Calculated properties

Calculations on monoclinic PbGe2 in Cm with PET-OMat-S (machine-learned potential) yield an atomic volume of 30.0 Å³/atom.
With DFT-PBEsol, we obtain for tetragonal Sr2AlNbO6 in P4/mmm (remark: doubtful) a hole effective mass (harmonic mean over directions) of 1.349 m_0.
With DFT-r2SCAN, we obtain for monoclinic BiNbO4 in C2/c (+1% biaxial strain in the (001) plane) (remark: without LO-TO splitting) a highest optical phonon frequency at Γ of 767 cm^-1. Experimentally, unstrained BiNbO4 (Pnna) has a highest zone-centre phonon of 894 cm⁻¹ (powder, Raman scattering at room temperature).
With PET-MAD-S 1.6 (machine-learned potential), we obtain for tetragonal SrZn2P4 in I4/mmm an atomic volume of 20.7 Å³/atom.
With DFT-PBEsol, we obtain for orthorhombic LuAl2N3 in Imm2 (remark: without LO-TO splitting) a highest optical phonon frequency at Γ of 680 cm^-1.
Calculations on Y3PdCd2 in P4/mmm with DFT-HSE06 (remark: without LO-TO splitting) yield a highest optical phonon frequency at Γ of 169 cm^-1.
With MACE-MPA-0 (machine-learned potential), we obtain for monoclinic Pd3TeS3Se2 in Cm an atomic volume of 20.4 Å³/atom.
Calculations on hexagonal ordered Ba0.5Ca0.5Te in P63/mmc with DFT-HSE06 yield a calculated min. direct gap of 2.887 eV.